First-principles data

Crystal	Symmetry	Case	Functional	Remark	Computed energy gap [eV]	measured
CsMgBeBr5	P1	-	hybrid DFT (HSE06)	-	5.6	-
InAl2P2Sb	P3m1, trigonal	-	hybrid DFT (HSE06)	doubtful	0.2	-
YFe2Si2	I4/mmm	-	HSEsol	-	0.0	-
CoPtF6	R-3, rhombohedral	-	hybrid DFT (HSE06)	doubtful: two programs disagree under PBEsol	3.7	-
In2Ga2S3Se	Cm, monoclinic	-	HSE06+D3(BJ)	-	1.8	-
Al3B2P3As2	R3m	+0.75% biaxial strain in the (0001) plane	revTPSS	-	0.6	-
CuSiO3	Pmma, orthorhombic	-	hybrid DFT (HSE06)	not the ground state	3.8	CuSiO3 (dehydrated dioptase, R-3): band gap = 3.52 eV (powder, 300 K, UV-VIS reflectance)
Mo3SSe4Te	Cm, monoclinic	(100) plane strained biaxially by -3.6%	TASK	-	1.1	-
MgSO4	Cmcm, orthorhombic	-	MVS	-	7.1	-
VRuGe	P-6m2, hexagonal	-	SCAN	-	0.0	-
BaPdGe3	I4mm	at 1 GPa	hybrid DFT (HSE06)	-	0.0	-
GaAlS2Se	Cm	-	HSE12	-	3.3	-
Sn2S3Se	Ima2, orthorhombic	(001) plane strained biaxially by -1%	HISS	-	1.8	-
CsHgBrI2	P21/m, monoclinic	-	hybrid DFT (HSE06)	-	3.1	-
Mg2SeTe	R-3m, rhombohedral	(0001) plane strained biaxially by -0.8%	hybrid DFT (HSE06)	-	1.1	-
wurtzite MgSe	P63mc, hexagonal	-4.5% biaxial strain in (10-10), no Poisson relaxation	DFT (PBEsol)	-	2.8	unstrained MgSe (zincblende, F-43m): band gap = 4.0 eV
Mg2Cu3S4Te	R3m, rhombohedral	uniaxially strained by -3% along [0001]	hybrid DFT (HSE06)	-	0.0	-
SrRu2Ga3	P6/mmm, hexagonal	at the lattice parameters of CaRu2Ga3	DFT-LDA	-	0.0	-
ScHfP2	I41/amd	-	MVS	-	0.0	-
SiC	P42/mnm	-	WC	-	2.0	SiC (4H, P63mc): band gap = 3.27 eV (indirect, exciton gap)
Ag3O2	R-3m, rhombohedral	-	AM05	-	0.0	-
TiW2CN2	Cm, monoclinic	-	hybrid DFT (HSE06)	-	0.0	-
RuCoAl2	Fm-3m, cubic	-	DFT (PBEsol)	-	0.0	-
In2B2O4SeS	Cm, monoclinic	-	AK13	-	2.1	-
PdNO2Br6	Cmmm	at 1.5 GPa	rVV10	-	0.0	-
HfPd2	Fddd, orthorhombic	-	HSE12	-	0.0	-
CaLa2Zn	P4/mmm, tetragonal	(100) plane strained biaxially by +0.8%	DFT (r2SCAN)	-	0.0	-
Ba2FeLi	R3m, rhombohedral	-	AM05	not the ground state	0.0	-
Co4AsP3SeS3	R3, rhombohedral	-	evGW0@PBEsol	-	1.7	-
NaSnAs	P63mc	-	rev-vdW-DF2	-	0.2	band gap = 0.65 eV (powder, diffuse reflectance)
Y2AlSi2	Immm, orthorhombic	+1% biaxial strain in (001), no Poisson relaxation	MS2	-	0.0	-
B1 HfC	-	(111) plane strained biaxially by +1%	GW (G₀W₀@PBE)	-	0.0	-